{"compound": "MgHg4STe4", "space_group": "I-4m2", "system": "-0.75% biaxial strain in the (001) plane", "method": "r2SCAN+D4", "volume [Å³ per atom]": 32.6}
{"compound": "Ag8CuNi", "space_group": "Cmmm", "system": "-3% biaxial strain in the (001) plane", "method": "GGA-PBEsol", "density of states within about 0.2 eV of the Fermi level [states/eV per atom]": 0.345, "mean in-plane stress, positive in tension [GPa]": -5.045}
{"compound": "tetragonal ordered Ge₀.₂₅Si₀.₇₅", "space_group": "P4̄m2", "system": "-0.75% biaxial strain in the (001) plane", "method": "PET-OMAD-S (machine-learned potential)", "volume [Å³ per atom]": 20.4}
{"compound": "trigonal In₃NAs₂", "space_group": "P3m1", "system": "-2% biaxial strain in the (10-10) plane", "method": "PET-MAD-S 1.6 (machine-learned potential)", "remark": "without LO-TO splitting", "highest zone-center phonon [cm⁻¹]": 525}
{"compound": "tetragonal Ni₅InTe", "space_group": "P4/mmm", "method": "WC", "density of states within about 0.2 eV of the Fermi level [states/eV per atom]": 0.601}
{"compound": "BeHgZn2S4", "space_group": "I-42m", "method": "HSE", "calculated smallest direct gap [eV]": 2.800}
{"compound": "tetragonal Cu₂CdI₄", "space_group": "P4̄2m", "method": "HSE", "formation energy [eV per atom]": -0.60}
{"compound": "tetragonal Ti₂AlCu", "space_group": "P4/mmm", "system": "on the lattice of Ti2AlAg", "method": "HSE12", "lowest optical phonon at the zone centre (negative if imaginary) [cm⁻¹]": 150.1}
{"compound": "trigonal Pb₂SnS₂Te", "space_group": "P3̄m1", "method": "WC", "volume [Å³ per atom]": 27.2}
{"compound": "tetragonal RhNiCu", "space_group": "P4mm", "method": "HSE", "remark": "doubtful", "volume [Å³ per atom]": 12.6}
{"compound": "hexagonal Ti₃IrAgIn₃", "space_group": "P6̄", "method": "PET-MAD-S 1.6 (machine-learned potential)", "shear modulus (Hill average) [GPa]": 52.00, "Young's modulus (Hill average) [GPa]": 135.8, "elastic constant C11 [GPa]": 182.5, "elastic constant C12 [GPa]": 72.09, "elastic constant C13 [GPa]": 97.57, "elastic constant C33 [GPa]": 152.1}
{"compound": "B19 TiAu martensite", "system": "+0.5% biaxial strain in the (001) plane", "method": "rVV10", "calculated band gap [eV]": 0.00}
{"compound": "hexagonal lanthanum(III) oxide", "experimental value": "La2O3 (Ia-3): volume 18.62 Å³/atom (diffraction)", "method": "HSE12s", "volume [Å³ per atom]": 16.2}
{"compound": "monoclinic Nb₄Co₅Ir₃", "space_group": "P2/m", "method": "GGA-PBEsol", "density of states within about 0.4 eV of the Fermi level [states/eV per atom]": 1.415, "spin polarisation near the Fermi level [%]": -4.78, "highest zone-centre vibration of the computed cell [cm⁻¹]": 357.1}
{"compound": "cubic NbCo₂Sn", "space_group": "Fm3̄m", "experimental value": "saturation moment per atom 0.172 μB", "method": "MS2", "magnetic moment [μB per atom]": 0.75}
{"compound": "monoclinic InAlTe₃", "space_group": "C2/m", "method": "HSE06+D3(BJ)", "formation energy [eV per atom]": -0.34}
{"compound": "Cd2SiO4", "space_group": "C2/m", "method": "MACE-MPA-0+D3(BJ) (machine-learned potential)", "formation energy [eV per atom]": -1.79}
{"compound": "2H-tin(IV) sulfide", "system": "-3% biaxial strain in the (0001) plane", "method": "r2SCAN+D3(BJ)", "volume [Å³ per atom]": 22.1}
{"compound": "tetragonal ZrPt₅Sb", "space_group": "P4/mmm", "method": "PET-MAD-S 1.6 (machine-learned potential)", "shear modulus (Hill average) [GPa]": 57.93, "Young's modulus (Hill average) [GPa]": 153.3, "elastic constant C11 [GPa]": 229.0, "elastic constant C12 [GPa]": 114.4, "elastic constant C13 [GPa]": 105.1, "elastic constant C33 [GPa]": 201.1}
{"compound": "orthorhombic CaAg₃Ga₂", "space_group": "Cmmm", "method": "GGA-PBEsol", "phonon-limited resistivity at 300 K [μΩ cm]": 16.2}
{"compound": "ε-FeSi-type nickel monosilicide", "system": "+2.4% uniaxial strain along [001]", "method": "HSE", "lowest optical phonon at the zone centre (negative if imaginary) [cm⁻¹]": 72.55}
{"compound": "RbMgP", "space_group": "P4/nmm", "method": "GGA-PBEsol", "electron effective mass [electron masses]": 0.18}
{"compound": "tetragonal Ti₃WZn₂", "space_group": "P4/mmm", "method": "LDA", "calculated band gap [eV]": 0.00}
{"compound": "CsICl2", "space_group": "P63/mmc", "experimental value": "CsICl2 (R-3m): formation enthalpy -511 kJ/mol (powder, reaction calorimetry with aqueous silver nitrate)", "method": "WC", "formation energy [eV per atom]": -1.39}